[r²SCAN] VNb₂Ta₂N₅ (P6̄m2): density of states N(E) averaged over approximately EF ± 0.2 eV = 0.066 states/eV per atom
[r2SCAN+rVV10] ordered Ta₀.₅Nb₀.₅As (Pc) (remark: doubtful: it includes the strain energy of another functional's geometry): excess enthalpy over a mechanical mixture of I41md TaAs and I41md NbAs = -0.992 meV per atom
[MACE-MPA-0 (machine-learned potential)] Co2NiSi3P6 (C2), at 8 GPa: average volume per atom = 15.1 Å³/atom
[r2SCAN+rVV10] WOI₄ (I4/m): average volume per atom = 30.9 Å³/atom
[GGA-PBEsol] stannite-type ZnCu₂GeTe₄, -1.5% [100] uniaxial strain: average volume per atom = 26.5 Å³/atom
[PBEsol+D3] Ga₂InAsSb₂ (P3m1), -4.5% (101̄0) biaxial strain, out-of-plane dimension fixed: density of states N(E) averaged over approximately EF ± 0.2 eV = 0.056 states/eV per atom
[PBE0] ilmenite-type calcium metaplumbate (remark: without LO-TO splitting): top zone-centre optical mode = 574 1/cm
[PET-OMat-S (machine-learned potential)] Ba4N2Se (Cmcm): lowest optical phonon frequency at Γ (imaginary shown as negative) = -74.80 1/cm
[r²SCAN] Al₄NiSi (P4/mmm): lowest optical phonon frequency at Γ (imaginary shown as negative) = 186.5 1/cm
[r²SCAN] In₂CF₂ (P3̄m1): unit-cell edge length a = 3.582 angstrom, c-axis lattice parameter = 5.896 angstrom, density ρ = 7.088 g/cm^3, average distance from each atom to its closest neighbor = 2.356 angstrom
[GGA-PBEsol] CdZn5S5Se (P3m1): lowest optical phonon frequency at Γ (imaginary shown as negative) = 33.67 1/cm
[r²SCAN] MoMgSrBaO₆ (F4̄3m): unit-cell edge length a = 8.002 angstrom, density ρ = 5.719 g/cm^3, average distance from each atom to its closest neighbor = 2.118 angstrom, min. Mo–1NN distance = 1.920 angstrom, first-shell Mo bond distance (max.) = 1.920 angstrom
[r²SCAN] MgCaSi₂P₄ (I4̄): average volume per atom = 21.2 Å³/atom
[r²SCAN] ordered Mg₀.₄Cd₀.₆S₀.₈Te₀.₂ (R3m): formation enthalpy = -1.01 eV/atom
[r²SCAN] zinc gallate spinel, -1% [111] uniaxial strain: lowest optical phonon frequency at Γ (imaginary shown as negative) = 132.3 1/cm, ⟨ε∞⟩ = 3.837, long-wavelength refractive index n∞ averaged over polarisation directions = 1.959, birefringence Δn (ne − no) = -0.009 [lab value: unstrained ZnGa2O4 (Fd-3m): electronic permittivity = 3.78 (single crystal, infrared ellipsometry); unstrained ZnGa2O4 (spinel, Fd-3m): refractive index = 2.074 (single crystal, at 300 nm, ellipsometry)]
[r2SCANh] NaLiCdO2 (P3m1), +3% biaxial strain in the (11-20) plane: calculated minimum direct band gap = 2.085 eV
[mBEEF] SnSc₂P (R3̄m): density of states N(E) averaged over approximately EF ± 0.2 eV = 0.348 states/eV per atom, average vF = 5.299 10⁵ m/s
[MACE-MPA-0 (machine-learned potential)] BiCdO₂I (I4mm): average volume per atom = 21.5 Å³/atom
[optB86b-vdW] YNiZnSi2 (I-4m2): density of states N(E) averaged over approximately EF ± 0.2 eV = 0.232 states/eV per atom
[HSE06] Pb₃Sn₂Se₂Te₃ (R3m): average volume per atom = 31.5 Å³/atom
[r²SCAN] Mo₃Ru₂N₅ (P6̄m2): formation enthalpy = 0.01 eV/atom
[PBEsol+D3(BJ)] Cu₂MgCa₃ (P4/mmm), (100) in-plane biaxial strain of +1%: density of states N(E) averaged over approximately EF ± 0.2 eV = 0.831 states/eV per atom
[HSEsol] AlMnSi (Pnma) (remark: doubtful): directional harmonic mean hole mass ⟨1/mh*⟩⁻¹ = 0.997 m0
[r²SCAN] GaCu₂Zr (P4/mmm): density of states N(E) averaged over approximately EF ± 0.2 eV = 0.793 states/eV per atom, average vF = 4.026 10⁵ m/s, intraband plasma frequency ωp (isotropic average) = 5.117 eV, in-plane Drude plasma frequency = 4.194 eV, c-axis Drude plasma frequency = 6.585 eV, ⟨ρλ⟩ (orientational average) = 8.736 10⁻¹⁶ Ω m²
[PET-MAD-S 1.6 (machine-learned potential)] Pt₄Sc₄MgLi₃ (P1̄): polycrystalline shear modulus in the Voigt-Reuss-Hill approximation = 35.27 GPa, Young's modulus (Voigt–Reuss–Hill average) = 93.41 GPa, highest Gamma-point phonon wavenumber of the calculated cell = 483.9 1/cm, excess enthalpy over a mechanical mixture of Cmcm MgScPt and Cmcm LiScPt = -5.290 meV per atom, polycrystalline Poisson's ratio ν (Hill average) = 0.324, longitudinal sound velocity vl (polycrystalline) = 4.120 km s⁻¹
[GGA-PBEsol] GeSi4 (R-3m) (remark: without LO-TO splitting): top zone-centre optical mode = 497 1/cm
[OFR2] MgMnIn₂F₆ (Fm3̄m): electron effective mass m* = 0.41 m0
[HSE06+D3] NaBO2 (C2/c), on the lattice of AgBO2: calculated minimum direct band gap = 5.581 eV
[MACE-MPA-0 (machine-learned potential)] K3NbO4 (I4/mmm): polycrystalline shear modulus in the Voigt-Reuss-Hill approximation = 36.36 GPa, Young's modulus (Voigt–Reuss–Hill average) = 92.09 GPa, elastic stiffness coefficient c11 = 143.4 GPa, elastic stiffness coefficient c12 = 42.61 GPa, elastic stiffness coefficient c13 = 40.58 GPa, elastic stiffness coefficient c33 = 79.91 GPa
[PET-OMAD-S (machine-learned potential)] AlGaInSb₃ (Cm) (remark: without LO-TO splitting): top zone-centre optical mode = 303 1/cm
[PBEsol0] copper(III) oxide (Cu₂O₃) (Fdd2): calculated bandgap energy = 2.41 eV
[r2SCAN+rVV10] Al₂AgNiRu (I4mm), (001) in-plane biaxial strain of +0.75% (remark: doubtful: the average over energy may be far from the value at the Fermi level itself, and can even change the other way): density of states N(E) averaged over approximately EF ± 0.2 eV = 0.380 states/eV per atom